Calculated properties

When SiGe in P21 (2 + 2 superlattice) is calculated with vdW-DF3-opt1, the mean atomic volume is 19.4 A^3/atom.

When YBiO₃ in P3̄m1 (2 + 2 superlattice) is calculated with DFT-r2SCAN, the mean atomic volume is 14.5 A^3/atom.

When Rh₆IrPt in P4/mmm (1 + 1 superlattice) is calculated with DFT-r2SCAN, the mean atomic volume is 14.0 A^3/atom.

When Yb₂PdPtSb₂ in P4̄m2 (1 + 1 superlattice) is calculated with DFT-PBEsol, the mean atomic volume is 23.1 A^3/atom.

We ran DFT-r2SCAN on Ti₄NiPt in P4/mmm (1 + 1 superlattice) and found that its mean atomic volume is 15.2 A^3/atom.

We ran PET-OMAD-S (machine-learned potential) on zinc selenide in Fm3̄m and found that its mean atomic volume is 18.3 A^3/atom. Experimentally, ZnSe (F-43m) has a volume of 22.55 Å³/atom (diffraction).

We ran DFT-PBEsol on Nb₅RuSiGe in Pmm2 (1 + 1 superlattice) and found that its mean atomic volume is 15.8 A^3/atom.

When Mo₆RhGa in Pm3̄ is calculated with DFT-PBEsol, the mean atomic volume is 14.9 A^3/atom.

When Ga2S2Te in I41md is calculated with DFT-HSE06, the mean atomic volume is 26.1 A^3/atom.

When CaMnO₂ in P4/mmm (1 + 1 superlattice) is calculated with DFT-r2SCAN (remark: not the ground state), the mean atomic volume is 12.4 A^3/atom.

We ran EAM (force field) on AgPtCu₂ in P2/c (2 + 2 superlattice) and found that its mean atomic volume is 13.7 A^3/atom.

We ran DFT-r2SCAN on HfTiPd₆ in P4/mmm (2 + 2 superlattice) and found that its mean atomic volume is 15.3 A^3/atom.

When SrY₂Se₄ in P2/m is calculated with PET-MAD-S 1.6+D3(BJ) (machine-learned potential), the mean atomic volume is 29.7 A^3/atom.

We ran DFT-r2SCAN on Sc₃TiPt₂ in P4/mmm and found that its mean atomic volume is 18.7 A^3/atom.

We ran DFT-r2SCAN on MoWV8 in P4/n (2 + 2 superlattice) and found that its mean atomic volume is 13.8 A^3/atom.

When CaCuSb in F4̄3m is calculated with DFT-r2SCAN, the mean atomic volume is 22.9 A^3/atom. Experiment gives CaCuSb (P63/mmc) a volume of 23.29 Å³/atom (diffraction).

We ran DFT-r2SCAN on NaAgCu₂Zr₂S₆ in Amm2 (1 + 1 superlattice) and found that its mean atomic volume is 19.0 A^3/atom.

We ran DFT-HSE06 on Nb₂Mo₅W₅ in P2/m (1 + 1 superlattice) and found that its mean atomic volume is 15.9 A^3/atom.

We ran Stillinger-Weber (force field) on Zn2Hg4TeSSe4 in Cm (1 + 1 superlattice) and found that its mean atomic volume is 26.6 A^3/atom.

When Ta2Zr2In2AlGa in P4mm (3 + 3 superlattice) is calculated with DFT-PBEsol, the mean atomic volume is 18.6 A^3/atom.

We ran DFT-PBEsol on TaNbAsP in Cm (1 + 1 superlattice) and found that its mean atomic volume is 16.3 A^3/atom.

We ran DFT-HSE06 on Zn₂Cd₂SSeTe₂ in P4̄ (2 + 2 superlattice) and found that its mean atomic volume is 27.9 A^3/atom.

When Fe₂CoNi₂Ir₇ in Cmmm (1 + 1 superlattice) is calculated with DFT-PBEsol, the mean atomic volume is 12.7 A^3/atom.

We ran DFT-r2SCAN on PbSnTe2 in R3m and found that its mean atomic volume is 35.3 A^3/atom.

When zirconium germanate in Cmmm is calculated with DFT-r2SCAN, the mean atomic volume is 11.1 A^3/atom. As measured, ZrGeO4 (I41/a) has a volume of 10.41 Å³/atom (diffraction).

When Nb₂Ru₄TiAl in P4/mmm (1 + 1 superlattice) is calculated with DFT-PBEsol, the mean atomic volume is 14.6 A^3/atom.

We ran PET-OMat-S (machine-learned potential) on Sn₃Pb₃Se₂Te₄ in Pm and found that its mean atomic volume is 32.9 A^3/atom.

When RbKCu₂C₄ in P4̄m2 (1 + 1 superlattice) is calculated with DFT-HSE06, the mean atomic volume is 24.8 A^3/atom.

We ran SG4 on B2 PdAl in Pm-3m and found that its mean atomic volume is 14.1 A^3/atom.

We ran rMS-RPBEl on BaSrC₄ in Cm (1 + 1 superlattice) and found that its mean atomic volume is 22.2 A^3/atom.

We ran DFT-PBEsol on CsKBa2Sb2 in P-6m2 (2 + 2 superlattice) and found that its mean atomic volume is 38.8 A^3/atom.

When matlockite-type BaFI in P4/nmm is calculated with DFT (LDA), the mean atomic volume is 26.8 A^3/atom. Measurements on it find a volume of 28.74 Å³/atom (diffraction).